{"compound": "Cd3SeTe2", "space_group": "No. 156", "system": "constrained to the Hg3SeTe2 lattice", "method": "DFT-PBEsol", "c33 [GPa]": 68.60, "c44 [GPa]": 12.68, "Hill-averaged Poisson ratio": 0.341, "polycrystalline P-wave velocity [km s⁻¹]": 3.255, "polycrystalline shear wave velocity [km s⁻¹]": 1.600, "Debye characteristic temperature from elastic data [K]": 167.5}
{"compound": "Cs2NaBr3", "space_group": "P-3m1", "method": "DFT-PBEsol", "c33 [GPa]": 24.10, "c44 [GPa]": 11.00}
{"compound": "PbSi4C5", "space_group": "No. 160", "method": "DFT-PBE", "c33 [GPa]": 447.8, "c44 [GPa]": 106.2}
{"compound": "BaSrH4", "space_group": "P4/mmm", "method": "DFT (LDA)", "c33 [GPa]": 68.59, "c44 [GPa]": 24.01, "Hill-averaged Poisson ratio": 0.249, "polycrystalline P-wave velocity [km s⁻¹]": 4.320, "polycrystalline shear wave velocity [km s⁻¹]": 2.496, "Debye characteristic temperature from elastic data [K]": 316.2}
{"compound": "ordered Sn0.5Si0.5O2", "space_group": "No. 113", "method": "DFT-PBE", "c33 [GPa]": 524.2, "c44 [GPa]": 117.5}
{"compound": "InGaN2", "space_group": "P-4m2", "method": "DFT-PBEsol", "c33 [GPa]": 219.9, "c44 [GPa]": 105.0, "Hill-averaged Poisson ratio": 0.298, "estimated Vickers hardness (empirical correlation) [GPa]": 11.16, "polycrystalline P-wave velocity [km s⁻¹]": 6.228, "polycrystalline shear wave velocity [km s⁻¹]": 3.340}
{"compound": "ordered Cd0.25Zn0.75O", "space_group": "No. 156", "method": "PBE+D3", "c33 [GPa]": 197.3, "c44 [GPa]": 24.97, "Hill-averaged Poisson ratio": 0.381, "polycrystalline P-wave velocity [km s⁻¹]": 5.125, "polycrystalline shear wave velocity [km s⁻¹]": 2.246, "Debye characteristic temperature from elastic data [K]": 319.1}
{"compound": "rutile SnO2", "method": "DFT (r2SCAN)", "c33 [GPa]": 434.8, "c44 [GPa]": 99.98, "Hill-averaged Poisson ratio": 0.293, "experiment": "C33 449.6 GPa (single crystal), C44 103.1 GPa (single crystal, 300 K), Poisson's ratio 0.29 (298 K)"}
{"compound": "Ge3C", "space_group": "No. 115", "method": "DFT-PBEsol", "c33 [GPa]": 183.3, "c44 [GPa]": 84.56, "estimated Vickers hardness (empirical correlation) [GPa]": 9.928, "polycrystalline P-wave velocity [km s⁻¹]": 5.777, "polycrystalline shear wave velocity [km s⁻¹]": 3.405, "Debye characteristic temperature from elastic data [K]": 438.3}
{"compound": "Hf2ZrSSe5", "space_group": "No. 156", "method": "PBE+D3(BJ)", "c33 [GPa]": 47.11, "c44 [GPa]": 14.08}
{"compound": "YGa2", "space_group": "No. 191", "method": "DFT-PBEsol", "remark": "doubtful", "c33 [GPa]": 97.97}
{"compound": "wurtzite CdS", "space_group": "P63mc", "method": "DFT-PBEsol", "c33 [GPa]": 95.47, "c44 [GPa]": 15.03, "experiment": "C33 93.97 GPa (quoted from Bolef et al.), C44 14.3 GPa (wurtzite, single crystal, isothermal, static bending and torsion)"}
{"compound": "Ga4PAs2Sb", "space_group": "I-42m", "method": "DFT-PBE", "c33 [GPa]": 94.91, "c44 [GPa]": 49.24, "Hill-averaged Poisson ratio": 0.227, "estimated Vickers hardness (empirical correlation) [GPa]": 5.871, "polycrystalline P-wave velocity [km s⁻¹]": 4.741, "polycrystalline shear wave velocity [km s⁻¹]": 2.817}
{"compound": "Al3P2As", "space_group": "P3m1", "method": "DFT (LDA)", "c33 [GPa]": 163.7, "c44 [GPa]": 39.70, "hole effective mass (harmonic mean over directions) [m_e]": 0.309}
{"compound": "CuAu-I ordered In0.5Ga0.5As", "space_group": "No. 115", "method": "DFT (r2SCAN)", "c33 [GPa]": 100.9, "c44 [GPa]": 46.68, "Hill-averaged Poisson ratio": 0.262, "estimated Vickers hardness (empirical correlation) [GPa]": 5.526, "polycrystalline P-wave velocity [km s⁻¹]": 4.570, "polycrystalline shear wave velocity [km s⁻¹]": 2.595}
{"compound": "Li2Ni3Ga", "space_group": "No. 166", "method": "DFT-PBEsol", "c33 [GPa]": 197.7, "c44 [GPa]": 47.34, "Hill-averaged Poisson ratio": 0.283, "polycrystalline P-wave velocity [km s⁻¹]": 5.613, "polycrystalline shear wave velocity [km s⁻¹]": 3.086, "Debye characteristic temperature from elastic data [K]": 439.7}
{"compound": "MgSnSe2", "space_group": "No. 123", "method": "r2SCAN+rVV10", "c33 [GPa]": 139.6, "c44 [GPa]": 24.24, "Hill-averaged Poisson ratio": 0.258, "polycrystalline P-wave velocity [km s⁻¹]": 4.534, "polycrystalline shear wave velocity [km s⁻¹]": 2.589, "Debye characteristic temperature from elastic data [K]": 297.3}
{"compound": "HgBrI", "space_group": "No. 115", "method": "PBE+D3(BJ)", "c33 [GPa]": 15.11, "c44 [GPa]": 5.41}
{"compound": "Zr2CTl", "space_group": "No. 194", "method": "DFT-PBEsol", "c33 [GPa]": 227.1, "c44 [GPa]": 68.48, "Hill-averaged Poisson ratio": 0.235, "polycrystalline P-wave velocity [km s⁻¹]": 5.101, "polycrystalline shear wave velocity [km s⁻¹]": 3.003, "Debye characteristic temperature from elastic data [K]": 377.6}
{"compound": "BN", "space_group": "No. 187", "method": "DFT (LDA)", "c33 [GPa]": 29.33, "c44 [GPa]": 6.00, "Hill-averaged Poisson ratio": 0.222, "experiment": "BN (cubic, F-43m): Poisson's ratio 0.15"}
{"compound": "PbSi11", "space_group": "No. 156", "system": "constrained to the GeSi11 lattice", "method": "DFT-PBEsol", "c33 [GPa]": 183.9, "c44 [GPa]": 39.67}
{"compound": "BaCaSn2O6", "space_group": "No. 123", "method": "DFT (LDA)", "c33 [GPa]": 329.4, "c44 [GPa]": 73.40, "Hill-averaged Poisson ratio": 0.272, "polycrystalline P-wave velocity [km s⁻¹]": 6.734, "polycrystalline shear wave velocity [km s⁻¹]": 3.768, "Debye characteristic temperature from elastic data [K]": 528.8}
{"compound": "wurtzite CdTe", "space_group": "P63mc", "system": "started as wurtzite", "method": "PBEsol+D3(BJ)", "c33 [GPa]": 73.78, "c44 [GPa]": 9.97, "Hill-averaged Poisson ratio": 0.385, "polycrystalline P-wave velocity [km s⁻¹]": 3.215, "polycrystalline shear wave velocity [km s⁻¹]": 1.391, "Debye characteristic temperature from elastic data [K]": 145.5, "experiment": "CdTe (F-43m): Poisson's ratio 0.4, longitudinal speed of sound 3.08 km/s, Debye temperature 160 K (calorimetric, limit T to 0 K); CdTe (zincblende, F-43m): transverse speed of sound 1.7 km/s (300 K)"}
{"compound": "GeSi5N8", "space_group": "R-3m", "method": "GFN1-xTB (tight binding)", "c33 [GPa]": 484.6, "c44 [GPa]": 161.3}